Calculations on FNaO₄Sr₄(310) (I4/m) with GGA-PBEsol yield an IP of 3.59 eV.
Calculations on InMg₂NaTe₄(102) (I-42m) with r²SCAN+rVV10 yield an IP of 5.48 eV.
With r²SCAN+U+rVV10, we obtain for CuNiO₂(100) (C2/m) an IP of 5.36 eV.
Calculations on the (110) surface of Ga2Te5 (I4/m) with r²SCAN+rVV10 yield an IP of 5.17 eV.
Calculations on BeS₄Zn₃(102) (I-42m) with r²SCAN+rVV10 yield an IP of 6.44 eV.
Calculations on LaO₉V₃(010) (C222₁) with r²SCAN yield an IP of 8.50 eV.
With r²SCAN, we obtain for GeNaO₅RbSn(001) (P2₁/c) an IP of 4.47 eV.
Calculations on the (11-20) surface of CuPt-ordered Ga2AsP (R3m) with r²SCAN yield an IP of 5.31 eV.
With r²SCAN, we obtain for HfLi₂Nb₆O₁₁(10-10) (P-3m1) an IP of 4.19 eV.
With r²SCAN, we obtain for BaFGd₇O₁₅Sc₈(010) (Cm) an IP of 2.34 eV.
With r²SCAN, we obtain for MgMoO₃(211) (P-1) an IP of 4.06 eV.
With r²SCAN, we obtain for BiNa₂O₆Sb(010) (Pnn2) an IP of 6.41 eV.
With r²SCAN, we obtain for AsMg(001) (Pbca) an IP of 4.54 eV.
Calculations on the (110) surface of Ag3TaTe2Se2 (F-43m) with r²SCAN+rVV10 yield an IP of 5.74 eV.
With r²SCAN, we obtain for O₅SbV(100) (C2/c) an IP of 8.62 eV.
With r²SCAN, we obtain for Ca₃Ga₃O₁₄SbSi₂(10-10) (P321) an IP of 6.72 eV.
With r²SCAN+rVV10, we obtain for AlMoO₆Ta(010) (P2₁/c) an IP of 6.31 eV.
With r²SCAN+rVV10, we obtain for the (001) surface of orthorhombic CsPbBr3 (Pnma) an IP of 5.99 eV. When CsPbBr3 (orthorhombic perovskite, Pnma) is measured, the ionisation energy is 6.53 eV (film, UPS with fitted band onset).
With r²SCAN, we obtain for N₆NaPSi₂Sr₂(100) (P2₁/c) an IP of 3.56 eV.
Calculations on the (001) surface of NaNi2AlO6 (Cmcm) (no spin) with r²SCAN+U+rVV10 yield an IP of 5.04 eV.
With r²SCAN+rVV10, we obtain for KNbTe₂(11-20) (P6₃/mmc) an IP of 3.70 eV.
Calculations on Au₂La₂O₁₀Ti₃(100) (Cmce) with r²SCAN yield an IP of 5.52 eV.
With r²SCAN, we obtain for Al₂N₂O₂Si(110) (P4₁22) an IP of 5.64 eV.
Calculations on double perovskite O₆Sr₂WZn(010) (P2₁/c) with r²SCAN yield an IP of 6.17 eV.
Calculations on Ge₂O₇Sc₂(110) (C2/c) with r²SCAN yield an IP of 7.69 eV.
Calculations on NbS₂₆Ti₆V₇(0001) (P-3) with r²SCAN yield an IP of 5.54 eV.
With r²SCAN, we obtain for Cu₃NbPo₄(100) (P-43m) an IP of 4.26 eV.
Calculations on LaN₆Ta₃(10-3) (P2₁/m) with r²SCAN yield an IP of 5.01 eV.
Calculations on N₆WZr₃(111) (Ia-3) with r²SCAN yield an IP of 5.34 eV.
Calculations on the (110) facet of minium (O₄Pb₃) with r²SCAN yield an IP of 5.22 eV.
With r²SCAN+rVV10, we obtain for Au₂S₃Si(101) (P-1) an IP of 6.13 eV.
Calculations on the (102) surface of Be2OS (I-42d) with r²SCAN yield an IP of 6.43 eV.